Mg$_{3}$ZnS$_{3}$Te (space group Pm) by r2SCAN → density 3.104 g/cm³, mean distance to the nearest neighbour 2.434 Å, lattice constant a 6.613 Å, lattice constant b 4.128 Å, lattice constant c 7.095 Å, β of the conventional cell 90.50 °
BaCa$_{2}$I$_{4}$Br$_{2}$ (space group C2) by PBEsol → longitudinal speed of sound in a polycrystal 2.601 km/s, transverse speed of sound in a polycrystal 1.205 km/s, elastic Debye temperature 117.3 K
SrLaAu$_{2}$P$_{2}$ (space group P$\bar{3}$m1), -1.2% uniaxial strain along [11-20] by r2SCAN → lattice constant a 4.296 Å, lattice constant c 8.608 Å, density 8.304 g/cm³, mean distance to the nearest neighbour 2.726 Å, shortest distance from La to its first shell of neighbours 3.197 Å, longest distance from La to its first shell of neighbours 3.292 Å
PbCd$_{4}$Se$_{5}$ (space group Imm2), +5.4% shear strain between [100] and [010] by LDA → calculated band gap 1.09 eV
Pt$_{2}$CuGa (space group Pmmm) by HSE06 → calculated band gap 0.00 eV
TaSiC2 (space group P63mc) by PBEsol → calculated band gap 0.00 eV
AuCu4InSn2 (space group Pmm2) by optB86b-vdW → density of states within about 0.4 eV of the Fermi level 0.413 states/eV per atom
AlB2-type HfB$_{2}$ (space group P6/mmm), +0.75% biaxial strain in the (10-10) plane by r2SCAN → lowest optical phonon at the zone centre (negative if imaginary) 432.9 cm⁻¹
Hg3ZnTe4 (space group Pm), -1.2% uniaxial strain along [100] by r2SCAN → calculated band gap 0.00 eV
Er$_{2}$Ni$_{2}$Al (space group Immm) by PBEsol → formation energy -0.53 eV per atom
In2Ga2PAs3 (space group P3m1), +3.6% uniaxial strain along [0001], other dimensions held by PET-OMAD-S (machine-learned potential) → energy relative to the unstrained cell 12.23 meV/atom, uniaxial stress, positive in tension 4.204 GPa
RuRhPt$_{2}$ (space group P4/mmm) by LDA → formation energy 0.05 eV per atom
ZrGa$_{2}$ (space group Cmcm) by BEEF-vdW → volume 18.7 Å³ per atom; vs experiment: ZrGa2 (Cmmm): volume = 17.69 Å³/atom (diffraction)
CaRhAl$_{4}$Si$_{2}$ (space group P4/mmm), on the lattice of SrRhAl4Si2 by MS2 → calculated band gap 0.00 eV
HfZrMn4 (space group F-43m), -0.5% uniaxial strain along [110] by PBEsol → density of states within about 0.2 eV of the Fermi level 1.075 states/eV per atom, spin polarisation near the Fermi level 36.65 %, largest spin moment on one atom 0.818 μB, energy relative to the unstrained cell 0.176 meV/atom, uniaxial stress, positive in tension -0.770 GPa
KLi$_{2}$F$_{3}$ (space group Immm) by SevenNet-l3i5 (machine-learned potential) → lowest optical phonon at the zone centre (negative if imaginary) 114.1 cm⁻¹
Hf$_{2}$Ru (space group P$\bar{3}$m1) by HSE06 → density of states within about 0.2 eV of the Fermi level 0.975 states/eV per atom
InGa$_{3}$PSb$_{2}$As (space group Pmm2), -3% uniaxial strain along [001] by LDA (remark: doubtful: the gap is so narrow that the bands may be crossed or inverted) → calculated smallest direct gap 0.057 eV
Ba3SrAsSe2I (space group Pm) by PBEsol → formation energy -1.76 eV per atom
Cs2Al2Sb2S (space group C2/m) by r2SCAN → static dielectric constant 10.2
Ba$_{2}$P (space group I4/mmm) by HSE06 → calculated band gap 0.00 eV
Li4OI2 (space group I4/mmm) by SevenNet-0 (machine-learned potential) → bulk modulus 9 GPa
YSc$_{2}$AlN$_{4}$ (space group R$\bar{3}$m), +0.8% biaxial strain in the (10-10) plane by M06-SX → calculated smallest direct gap 2.625 eV
BaNb$_{2}$O$_{6}$ (space group P4/mmm) by LC-ωPBE → calculated band gap 8.11 eV; vs experiment: BaNb2O6 (C2221): band gap = 3.77 eV (powder, diffuse reflectance)
Pb$_{3}$CdSe$_{2}$Te$_{2}$ (space group R3m) by PBEsol → hole mass (harmonic mean over directions) 0.267 m_e, shear modulus (Hill average) 20.68 GPa, Young's modulus (Hill average) 54.78 GPa, elastic constant C11 77.26 GPa, elastic constant C12 38.62 GPa
CaNiF$_{6}$ (space group R$\bar{3}$), +4.5% uniaxial strain along [1-100] by AM05 → energy relative to the unstrained cell 0.662 meV/atom, uniaxial stress, positive in tension 0.956 GPa
MgHg$_{4}$S$_{4}$Se (space group R3m), +0.8% biaxial strain in the (0001) plane by HISS → calculated band gap 1.18 eV
BaAlGaTe$_{4}$ (space group P$\bar{4}$2m) by PBEsol+D3(BJ) → volume 31.8 Å³ per atom
In$_{4}$AsSb$_{3}$ (space group Pmm2), -2% biaxial strain in the (001) plane by r2SCAN → longest distance from Sb to its first shell of neighbours 2.831 Å, strain normal to the (001) plane 2.102 %
LaCu2InO4 (space group P-3m1) by LDA → calculated smallest direct gap 0.623 eV
InGa$_{4}$As$_{4}$Sb (space group Cm) by PET-OMAD-S (machine-learned potential) → shear modulus (Hill average) 31.66 GPa, Young's modulus (Hill average) 80.24 GPa, Poisson's ratio (Hill average) 0.267, Vickers hardness (empirical estimate) 4.781 GPa, longitudinal speed of sound in a polycrystal 4.277 km/s, transverse speed of sound in a polycrystal 2.411 km/s
V$_{5}$Fe (space group P4/mmm) by LDA → volume 12.0 Å³ per atom